First-principles data

orthorhombic Pd2NiSi3 [Pnma, orthorhombic] by r²SCAN -> computed bandgap 0.00 eV
MnFe7Co3Al [Pmm2] by r²SCAN -> largest atomic magnetic moment 3.35 μB, magnetization 0.00 T, absolute spin polarisation at the Fermi level 0.00 %, energy by which FM order is favored over the best competing order -10 meV per magnetic atom
orthorhombic AlNi2NaO6 [Pnma, orthorhombic], (100) surface plane, non-spin-polarized by r2SCAN+U+rVV10 -> E_vac − E_VBM 5.53 eV
tetragonal Os4Y5Ge10 [P4/mbm, tetragonal], (001) surface plane by r²SCAN -> surface energy σ 1.50 J/m2
trigonal Al2TbSi2 [P-3m1, trigonal] by r²SCAN -> formation energy -0.43 eV per atom
tetragonal dinickel nitride (Ni2N) [P4/mmm, tetragonal] by r²SCAN -> atomic volume 9.3 A^3/atom
Fe2Pd2PtAl [P2/m], (20-1) surface by r²SCAN -> surface energy σ 1.66 J/m2
tetragonal Ag2Os2TaTi2 [I4/mmm, tetragonal] by r²SCAN (remark: the magnetic order is undecided) -> largest atomic magnetic moment 0.27 μB, magnetization 0.07 T, absolute spin polarisation at the Fermi level 29 %, energy by which FM order is favored over the best competing order 1 meV per magnetic atom
monoclinic RhMnTe4 [P2/m, monoclinic] by r²SCAN -> formation energy -0.38 eV per atom
tetragonal BiRh [P4/nmm, tetragonal], (001) surface plane by RPBE -> CO adsorption energy (RPBE) -0.01 eV
monoclinic InCu16La7O32 [P2, monoclinic] by HSE06 -> computed bandgap 2.08 eV
ZrS3 [P21/m] by r2SCAN+rVV10 -> magnetization M 0.00 μ_B/atom
hexagonal Ti2ScGeN2 [P63/mmc, hexagonal] by r²SCAN -> shear elastic modulus 128 GPa, elastic modulus (E) 313 GPa
orthorhombic VCuTl2Se4 [Pmn21, orthorhombic] by r2SCAN+rVV10 -> magnetization M 0.00 μ_B/atom
monoclinic W3CaLi4O12 [P2/c, monoclinic] by r²SCAN -> shear elastic modulus 32 GPa, elastic modulus (E) 83 GPa
orthorhombic TiHfBC [Cmcm, orthorhombic], (010) surface plane by PET-MAD, on structures that it relaxed and DFT didn't (remark: on the Ti side of (010), with the saddle 0.44 eV below the gas) -> dissociative adsorption barrier of gas-phase NH3 (MLIP, on MLIP-relaxed structures) 0.00 eV
tetragonal TlTc3Mo6 [P4/nmm, tetragonal] by r2SCAN+rVV10 -> density 11.03 g/cm^3, signed distance to the hull of all other phases (positive above) 102 meV atom⁻¹, E_coh per atom 5.73 eV per atom, total density of states (TDOS) at EF 0.81 per eV per atom
tetragonal molybdic oxide (MoO3) [I-42d, tetragonal] by G0W0 with spin-orbit coupling -> computed bandgap 3.66 eV [measured: MoO3 (orthorhombic alpha-MoO3, Pnma): band gap 3.2 eV]
ZnNi6O8 [Fm-3m] by r²SCAN -> formation energy -1.06 eV per atom
orthorhombic MgSb2 [Immm, orthorhombic] by r2SCAN+rVV10 -> shear elastic modulus 27 GPa, elastic modulus (E) 71 GPa
Ru2Ir3Sb5Te5 [Pc] by r2SCAN+rVV10 -> atomic volume 22.3 A^3/atom
FePt8 [I4/mmm] by r²SCAN -> bulk elastic modulus 261 GPa
marcasite lithium superoxide [Pnnm, orthorhombic] by r²SCAN -> density 2.40 g/cm^3, signed distance to the hull of all other phases (positive above) 33 meV atom⁻¹
orthorhombic InCu3Cs2Te4 [Ibam, orthorhombic] by HSE06 -> computed lowest direct bandgap 1.65 eV, bandgap calculated with spin–orbit coupling (SOC) 1.30 eV